DFT (r2SCAN) gives Cu1 F3 Fr1 [P4/mbm, tetragonal] a per-atom electron population of the occupied Cu(3d) states of 9.1, a copper 3d band centre (filled states only, valence band top at zero) of -1.44 eV, a per-atom electron population of the occupied F(2p) states of 5.7 and a fluorine 2p band centre (filled states only, valence band top at zero) of -2.80 eV.
DFT (r2SCAN) predicts that B1 Pt2 Sc1 [P6222, hexagonal] has a mean Bader basin volume V_Bader of Sc of 10.6 Å³, a mean Bader basin volume V_Bader of Pt of 21.6 Å³ and a mean Bader basin volume V_Bader of B of 6.5 Å³.
r²SCAN shifted to the HSE06 gap gives Al2 Ba2 F11 K1 [I4/mmm, tetragonal] a zero-frequency electronic refractive index of 1.42, a high-frequency dielectric constant ε∞ of 2.03, a refractive index at a wavelength of 589 nm of 1.43, a birefringence Δn at long wavelengths of 0.003, an optical anisotropy Δn (589 nm) of 0.003 and an Abbe no. of 110.
r²SCAN+rVV10 gives I6 Na2 U1 [R-3, rhombohedral] a nearest-neighbour bond length d(U–I) of 3.02 Å and a nearest-neighbour bond length d(Na–I) of 3.17 Å.
DFT (r2SCAN) gives Fe1 Ni4 Pd1 [C2/m, monoclinic] a d ln M/d ln V of 0.51 and an inverse volume compressibility of 204 GPa.
DFT (r2SCAN) predicts that Nb6 Rh1 Ta3 [P21/m, monoclinic] has a volume of 17.5 Å^3/atom.
DFT (r2SCAN) predicts that Al1 Mg14 Zr1 [Amm2, orthorhombic] has an ε″ (interband, 3 eV) of 7.5 and an ε″ (interband, 5 eV) of 1.3.
DFT (r2SCAN) predicts that Ir3 La4 [I-43d, cubic] has an elastic constant C11 of 114 GPa, an elastic constant C12 of 52.3 GPa and an elastic constant C44 of 14.2 GPa.
hybrid DFT (HSE06) gives Bi3 Br7 S1 [P3m1, trigonal] a calculated smallest valence-to-conduction band separation at the same k-point of 3.13 eV, a bandgap calculated with spin–orbit coupling (SOC) of 2.17 eV and a calculated lowest direct bandgap including spin-orbit interaction of 2.30 eV.
DFT (r2SCAN) gives Ca1 Cu2 P2 [P4/nmm, tetragonal] a D(EF) of 0.31 per eV per atom.
DFT (r2SCAN) predicts that Br1 Eu1 O3 Ti1 [C2/m, monoclinic] has a heat of formation of -3.01 eV atom⁻¹.
r²SCAN+U gives NaCrVO5 [C2/c] a heat of formation of -2.25 eV atom⁻¹.
DFT (r2SCAN) predicts that Cu2 K3 O4 [Cmcm, orthorhombic] has a hole effective mass along the c axis of 4.7 mₑ.
DFT (r2SCAN) predicts that fluorite calcium difluoride has a splitting of the top two valence bands of 0.17 eV.
DFT (r2SCAN) predicts that Bi1 Sc2 [I4/mmm, tetragonal] has a Bi magnetic moment of -0.04 μB.
r²SCAN+rVV10 predicts that B2 Br15 Y10 [P-1, triclinic] has a plasma energy of 1.09 eV, an rms band velocity at the Fermi level of 1.97 ×10⁵ m/s, an electrical resistivity times electron MFP of 85.5 ×10⁻¹⁶ Ω m², a lowest plasma frequency ωp of 0.65 eV, a Drude plasma energy (maximum over directions) of 1.46 eV and a ρλ product along the best axis of 51.0 ×10⁻¹⁶ Ω m².
DFT (r2SCAN) gives Ga2 Ge1 La1 Pt1 [I4mm, tetragonal] a Ga quadrupolar coupling magnitude of 46.3 MHz, a frequency of the uppermost Ga NQR line of 23.6 MHz, a main component Vzz of the EFG tensor at Ge of -4.35 ×10²¹ V/m², a η of the EFG at Ge of 0.00, a Ge quadrupolar coupling magnitude of 20.6 MHz and a frequency of the uppermost Ge NQR line of 3.43 MHz.
r²SCAN+U+rVV10 gives Br6 Cs2 Cu1 Mn1 [P4/nmm, tetragonal] a main component Vzz of the EFG tensor at Cu of -8.74 ×10²¹ V/m², a η of the EFG at Cu of 0.00, a Cu quadrupolar coupling magnitude of 46.5 MHz, a frequency of the uppermost Cu NQR line of 23.2 MHz, a main component Vzz of the EFG tensor at Mn of -5.74 ×10²¹ V/m² and a η of the EFG at Mn of 0.00.
DFT (r2SCAN) predicts that Cs2AgMg2F7 [I4/mmm] has a me* (∥ ab) of 0.66 mₑ and a conduction-band effective mass along c of 1.3 mₑ.
r²SCAN+rVV10 shifted to the HSE06 gap predicts that Rb1 Se8 Y5 [C2/m, monoclinic] has a zero-frequency electronic refractive index of 2.40, a high-frequency dielectric constant ε∞ of 5.74, a refractive index at a wavelength of 589 nm of 2.58, a birefringence Δn at long wavelengths of 0.090, an optical anisotropy Δn (589 nm) of 0.124 and a photon energy at which the direct absorption coefficient reaches 1 μm⁻¹ of 2.80 eV.
DFT (r2SCAN) gives Ca1 Ni3 Si2 [C2/m, monoclinic] a mean Bader basin volume V_Bader of Ca of 13.3 Å³, a mean Bader basin volume V_Bader of Ni of 13.8 Å³ and a mean Bader basin volume V_Bader of Si of 16.4 Å³.
hybrid DFT (HSE06) predicts that Cs2Gd4Cu4S9 [C2/m] has a calculated energy gap of 1.68 eV.
r²SCAN+U+rVV10 predicts that manganese(IV) oxide (MnO2) [P63mc, hexagonal] has a volume of 10.4 Å^3/atom. When MnO2 (P42/mnm) is measured, the volume is 9.26 Å³/atom (diffraction).
DFT (r2SCAN) predicts that AgSb2As [P4mm] has a per-atom electron population of the occupied As(4s) states of 1.8, an occupied As 4s band centre relative to EF of -10.82 eV, a per-atom electron population of the occupied As(4p) states of 3.5 and an occupied As 4p band centre relative to EF of -3.41 eV.
r²SCAN+U+rVV10 predicts that (NH4)2MnF6 [P63mc] has a net magnetic moment μ of 0.18 μB per atom.
DFT (r2SCAN) predicts that Ac2 Cu1 O1 P2 [C2/m, monoclinic] has an electron band mass of 0.39 mₑ.
r²SCAN+rVV10 predicts that Br3 K4 O2 [C2/c, monoclinic] has a mean Bader basin volume V_Bader of K of 21.4 Å³, a mean Bader basin volume V_Bader of O of 16.8 Å³ and a mean Bader basin volume V_Bader of Br of 45.8 Å³.
r²SCAN+rVV10 gives RbKSnSe3 [P-1] a per-atom electron population of the occupied Rb(4p) states of 6.0, a rubidium 4p band centre (filled states only, valence band top at zero) of -10.11 eV, a per-atom electron population of the occupied K(3p) states of 6.0, a potassium 3p band centre (filled states only, valence band top at zero) of -12.96 eV, a per-atom electron population of the occupied Sn(5s) states of 1.2 and a tin 5s band centre (filled states only, valence band top at zero) of -7.49 eV.
DFT (r2SCAN) gives Pt1 Rh1 Sr2 Zn1 [Imm2, orthorhombic] a (ρλ)_max (worst transport axis) of 28.3 ×10⁻¹⁶ Ω m².
DFT (r2SCAN) gives F1 Np1 O4 P1 [C2/m, monoclinic] a me* (DOS) of 19 mₑ, an effective density of states for electrons at T = 300 K of 2.1e+21 per cm³, an E(next same-spin CB) − E(lowest CB) of 0.00 eV, a valence-band hole effective mass of 15 mₑ, a DOS effective mass m*_DOS (holes) of 14 mₑ and an effective density of states at the valence band edge at 300 K of 1.3e+21 per cm³.
DFT (r2SCAN) predicts that Ag3NpF8 [I4/mmm] has a DOS at EF with SOC of 0.67 per eV per atom.
r²SCAN+rVV10 predicts that Cs4Pm3HoS8 [R-3m] has an energy above hull (E_hull) of 6 meV atom⁻¹ and a D_calc of 4.83 g/cm³.